| crystal | symmetry | system | method | remark | result | experiment |
|---|---|---|---|---|---|---|
| TaVS2 | R-3m | - | TPSS | - | electronic DOS in a window of about ±0.2 eV centered on the Fermi energy 0.906 states/eV per atom; mean Fermi speed 3.447 10⁵ m/s; spin polarisation in the vicinity of the Fermi level 3.34 %; maximum spin magnetic moment on a single atom 0.655 Bohr magnetons | - |
| Mn2Fe2Co | Cm | (001)-plane biaxial strain: +2.4% | SevenNet-l3i5 (machine-learned potential) | - | energy difference ΔE with respect to the unstrained lattice 4.840 meV atom⁻¹; ⟨σ_∥⟩ (tension positive) 2.331 GPa | - |
| ordered SnHf0.5Ti0.5O3 | Fm-3m | - | GGA-PBEsol | - | density 7.236 g/cc; average nearest-neighbor distance ⟨d_NN⟩ 2.134 Å; lattice parameter along the a axis 8.010 Å; average distance from the Sn site to its 12 nearest neighbors 2.832 Å | - |
| ZrO2 | Pca21 | - | DFT-LDA | doubtful | average nearest-neighbor distance ⟨d_NN⟩ 2.059 Å; lattice parameter along the a axis 5.219 Å; b lattice parameter 5.023 Å; cell parameter along the c axis 5.037 Å; average distance from the Zr site to its 7 nearest neighbors 2.141 Å | a = 5.26, b = 5.068, c = 5.077 Å (diffraction, on the paper's own axes) |
| VPb3 | Pm-3n | - | PW91 | - | formation energy 0.46 eV/atom | - |
| Ti2CrC2N | I4mm | - | GGA-PBEsol | - | volume per atom 9.2 A^3/atom | - |
| ordered Ba0.5Sr0.5HfO3 | Imm2 | [100]–[010] shear strain: +2.25% | HSE06@PBE | - | calculated smallest direct gap 5.614 eV | - |
| SmCo2Ge2 | I4/mmm | - | r²SCAN | doubtful: the cells may be in different spin or electronic states, so their differences needn't come from the stated change | electronic DOS in a window of about ±0.2 eV centered on the Fermi energy 1.248 states/eV per atom; spin polarisation in the vicinity of the Fermi level 57.69 %; maximum spin magnetic moment on a single atom 5.227 Bohr magnetons | - |
| ZrSi5C3Ge3 | Pm | - | GGA-PBEsol | - | density 4.399 g/cc; average nearest-neighbor distance ⟨d_NN⟩ 2.051 Å; lattice parameter along the a axis 7.491 Å; b lattice parameter 3.019 Å; cell parameter along the c axis 8.401 Å; β (conventional cell) 105.3 deg | - |
| ordered Hf0.75Zr0.25Se1.75Te0.25 | - | sheet, ε_biax = +4.8% in plane | GGA-PBE | - | calculated energy gap 0.53 eV | - |
| SrPbPI | Pmm2 | - | PBE+D3(BJ) | without LO-TO splitting | top zone-centre optical mode 272 cm-1 | - |
| PbMg2Se3 | P-3m1 | - | GGA-PBE | without LO-TO splitting | top zone-centre optical mode 286 cm-1 | - |
| BaHfInSi2 | Cmmm | at 1 GPa | GGA-PBE | - | longest center-to-vertex distance in the Si coordination polyhedron 2.814 Å; relative volume change -1.747 % | - |
| CuMnSb | I-4m2 | - | GGA-PBE | - | volume per atom 18.8 A^3/atom | - |
| Au2AgBi | P-6m2 | - | GGA-PBE | - | electronic DOS in a window of about ±0.2 eV centered on the Fermi energy 0.413 states/eV per atom; mean Fermi speed 8.612 10⁵ m/s | - |
| brookite TiO2 | Pbca | - | GGA-PBE | - | harmonic mean of the directional hole effective masses 1.508 m₀ | TiO2 (anatase, I41/amd): hole mass = 0.8 m_e (298 K) |
| V3RuCo2Si3 | Imm2 | - | GGA-PBEsol | - | lattice parameter along the a axis 3.865 Å; b lattice parameter 11.92 Å; cell parameter along the c axis 5.414 Å; density 6.074 g/cc; average nearest-neighbor distance ⟨d_NN⟩ 2.334 Å; shortest bond length from Ru to its first coordination sphere 2.317 Å | - |
| ordered ZrS1.5Se0.5 | P-3m1 | - | MACE-MPA-0+D3(BJ) (machine-learned potential) | without LO-TO splitting | top zone-centre optical mode 316 cm-1 | - |
| Pb2F2ClBr | P4mm | +3% uniaxial strain along [100], other dimensions held | HSE | - | calculated energy gap 4.04 eV | - |
| VTaCSi | R3m | - | MACE-MPA-0 (machine-learned potential) | - | C44 27.84 GPa; ν_VRH 0.377; polycrystalline longitudinal sound velocity 5.246 km/s; polycrystalline transverse sound velocity 2.330 km/s; Θ_D (elastic) 332.8 K | - |
| Hf2ZrN2 | R-3m | -1.2% biaxial strain in the (10-10) plane | GGA-PBE | - | strain perpendicular to the (10-10) plane 0.736 % | - |
| Sr2BiNbO6 | Pmm2 | - | HSE06@PBE | - | calculated energy gap 2.78 eV | - |
| GeSe | - | sheet, +1.5% uniaxial strain along a shortest lattice vector | GGA-PBE | - | energy difference ΔE with respect to the unstrained lattice 0.914 meV atom⁻¹; uniaxial stress as force per unit width (positive for tension) 0.486 N/m | - |
| YTaO4 | P-4m2 | under 2.5 GPa pressure | GW (G0W0 from PBE) | - | calculated smallest direct gap 4.119 eV | YTaO4 (C2/c) at ambient pressure: band gap = 5.0 eV (transmittance) |
| PtAuHg2Ge2 | R-3m | - | GGA-PBE | - | lattice parameter along the a axis 4.347 Å; density 11.67 g/cc; average nearest-neighbor distance ⟨d_NN⟩ 2.730 Å | - |
| Ir3Ag3Sb2 | P4mm | - | MACE-MPA-0 (machine-learned potential) | - | C44 23.11 GPa | - |
| KScTi2O6 | P4/mmm | - | GGA-PBEsol | without LO-TO splitting | top zone-centre optical mode 833 cm-1 | - |
| YAu | Pm-3m | constrained to the YCu lattice | GGA-PBEsol | - | electronic DOS in a window of about ±0.2 eV centered on the Fermi energy 0.630 states/eV per atom; mean Fermi speed 6.296 10⁵ m/s; unscreened plasma energy averaged over polarisation directions 6.000 eV; product of resistivity and electron mean free path, averaged over directions 9.659 10⁻¹⁶ Ω m² | - |
| AuAl | Cmmm | - | PET-OMat-S (machine-learned potential) | - | formation energy -0.29 eV/atom | AuAl (phase not stated): formation enthalpy = -18.5 kcal/mol, or -0.401 eV/atom (298 K) |
| ReBC | P63mc | - | GGA-PBE | - | volume per atom 8.7 A^3/atom | - |
| PtPdSi | F-43m | - | SevenNet-0 (machine-learned potential) | - | polycrystalline longitudinal sound velocity 4.490 km/s; polycrystalline transverse sound velocity 1.869 km/s; Θ_D (elastic) 251.1 K | - |
| MnVP2 | Pmn2_1 | uniaxial [100] strain of -3% | r²SCAN | - | electronic DOS in a window of about ±0.2 eV centered on the Fermi energy 0.722 states/eV per atom | - |